Calculated properties

At the GGA-PBE level, ordered PtGe0.5Si0.5 (space group #31) ((010) plane strained biaxially by +1.5%) shows a first-shell Ge bond distance (max.) of 3.007 Å and a lattice strain Δd/d_0 of the (010) planes of -1.662 %.
According to PET-MAD-S 1.6 (machine-learned potential), Ga4Al2N5Sb (space group Pm) has a compression modulus of 133 GPa.
At the HSE06@PBE level, Sn2LaKO6 (space group #123) shows a computed lowest direct band-gap energy E_dir of 3.706 eV.
According to PET-OMat-S (machine-learned potential), FeNa2O3 (space group #36) has a cell volume per atom of 15 Å^3/atom.
At the PET-OMat-S (machine-learned potential) level, Sn2CuAg5 (space group #6) (under uniaxial strain of -2% in the [010] direction) shows an energy relative to the unstrained structure of 1.171 meV atom⁻¹ and a tension-positive uniaxial stress of -1.010 GPa.
According to LDA, HfSSe (space group P21/m) (-0.8% uniaxial strain along [001]) has a computed band gap E_g of 0.2 eV.
At the AM05 level, Bi4MnRuBa2 (space group #119) ((001) plane strained biaxially by +1.5%) (remark: doubtful) shows an electronic DOS in a window of about ±0.2 eV centered on the Fermi energy of 1.102 states/eV per atom.
According to PBE+D3(BJ), TaHfSe2Te2 (space group #8) (remark: doubtful: the average over energy may be far from the value at the Fermi level itself, and can even change the other way) has an electronic DOS in a window of about ±0.4 eV centered on the Fermi energy of 0.478 states/eV per atom.
According to GGA-PBE, TiO2 (space group Cc) (on the lattice of GeO2) has a mean nearest-neighbour (NN) spacing of 1.811 Å and an average of the 4 shortest interatomic distances from the Ti site of 1.814 Å.
At the SevenNet-l3i5 (machine-learned potential) level, SnPbBa2O6 (space group #123) shows a cell volume per atom of 16 Å^3/atom.
According to PET-OMAD-S (machine-learned potential), HfV3Si4 (space group Pmm2) has an arithmetic mean of the Voigt and Reuss shear moduli of 64.10 GPa and a Hill Young's modulus E_H of 169.1 GPa.
According to HSE06@PBE, a two-dimensional (2D) nanosheet of MoW2S4Se2 (remark: doubtful) has an E_vac − E_CBM of 3.6 eV.
At the GGA-PBEsol level, RuTiSr2O6 (space group #123) (pressure: 1.5 GPa) (remark: doubtful) shows a cell volume per atom of 12 Å^3/atom.
At the GGA-PBEsol level, Al2CuNi (space group #123) ((001) plane strained biaxially by +3%) shows an electronic DOS in a window of about ±0.2 eV centered on the Fermi energy of 0.258 states/eV per atom, a mean Fermi speed of 8.827 10⁵ m/s, an energy relative to the unstrained structure of 9.549 meV atom⁻¹ and a mean in-plane stress σ_∥ (positive = tensile) of 4.148 GPa.
At the HSE level, Ba2SnTiO6 (space group P4mm) (started as P4mm) shows a computed band gap E_g of 4.1 eV.
At the revPBE level, Nb3HfN4 (space group #15) shows an electronic DOS in a window of about ±0.4 eV centered on the Fermi energy of 0.307 states/eV per atom.
At the GGA-PBE level, Sn2AuCu2Pd (space group #107) shows an E_f of -0.2 eV per atom.
According to GGA-PBE, ZrSnSe3 (space group #160) (in the unit cell of SnZrS3) has a computed band gap E_g of 0.0 eV. In the lab, unstrained ZrSnSe3 (orthorhombic needle-like phase, Pnma) shows a band gap of 1.0 eV (single crystal, 300 K, spectroscopic ellipsometry).
According to GGA-PBE, BaF2 (barium fluoride) (space group #225) (in the unit cell of SrF2) has a mean nearest-neighbour (NN) spacing of 2.536 Å and an average of the 8 shortest interatomic distances from the Ba site of 2.536 Å.
At the LDA level, AgCoSi2 (space group #26) ((100) plane strained biaxially by -2%) shows an electronic DOS in a window of about ±0.2 eV centered on the Fermi energy of 0.353 states/eV per atom.
At the GGA-PBE level, ordered Ga0.5Al0.5 (space group #39) shows a lattice constant a of 4.570 Å, a b lattice parameter of 4.483 Å, a lattice parameter c of 7.826 Å, a ρ of 4.006 g cm⁻³, a mean nearest-neighbour (NN) spacing of 2.533 Å and a minimum nearest-neighbour distance for Ga of 2.533 Å.
According to LDA, AlInCu2O4 (space group #12) has a computed band gap E_g of 1.0 eV.
According to GGA-PBE, B2 FeCo (under uniaxial strain of +0.8% in the [001] direction) has a ρ of 8.211 g cm⁻³, a mean nearest-neighbour (NN) spacing of 2.470 Å, a shortest bond length from Fe to its first coordination sphere of 2.470 Å, a first-shell Fe bond distance (max.) of 2.470 Å and a ⟨ε_⊥⟩ of -0.276 %. As measured, unstrained FeCo (wairauite, Pm-3m) has a density of 8.2 g/cm³.
At the PBE+D3(BJ) level, WMo3Se8 (space group P-6m2) (-1% uniaxial strain along [1-100]) shows a ⟨ε_⊥⟩ of 0.184 %.
According to r2SCAN+rVV10, Al4In2N5Sb (space group #156) ((0001) plane strained biaxially by +1%) has an electronic DOS in a window of about ±0.4 eV centered on the Fermi energy of 0.107 states/eV per atom.
According to GGA-PBEsol, ordered Ga0.5Al0.5P (space group #156) has a compression modulus of 86 GPa.
At the PET-MAD-S 1.6 (machine-learned potential) level, InScB2O6 (space group #148) (under uniaxial strain of +1.2% in the [1-100] direction) shows an energy relative to the unstrained structure of 1.042 meV atom⁻¹ and a tension-positive uniaxial stress of 2.743 GPa.
According to GGA-PBEsol, GeSb2Te4 (GST124) (space group #166) has a lattice constant a of 4.246 Å, a lattice parameter c of 38.83 Å, a ρ of 6.793 g cm⁻³, a mean nearest-neighbour (NN) spacing of 2.982 Å, a shortest bond length from Te to its first coordination sphere of 2.933 Å and a first-shell Te bond distance (max.) of 3.244 Å. As measured, it has a = 4.252, c = 41.13 Å (21-layer polytype, powder, X-ray diffraction) and a density of 6.467 g/cm³ (stable, layered, calculated from lattice parameters).
At the PET-OMat-S (machine-learned potential) level, Ga2Al3YN6 (space group #156) ((0001) plane strained biaxially by -1.2%) shows a cell volume per atom of 10 Å^3/atom.
At the PET-MAD-S 1.6 (machine-learned potential) level, Cu2O (copper(I) oxide) (space group #224) ((111) plane strained biaxially by +3%) shows an energy relative to the unstrained structure of 4.155 meV atom⁻¹ and a mean in-plane stress σ_∥ (positive = tensile) of 2.056 GPa.
According to GGA-PBEsol, Ru2SnPb3O9 (space group #123) ((110) plane strained biaxially by +0.5%) has a lattice strain Δd/d_0 of the (110) planes of -0.456 %.
According to GGA-PBE, ordered InSb0.25As0.75 (space group #215) (+1.12% [110]/[001] shear strain) has a computed band gap E_g of 0.0 eV.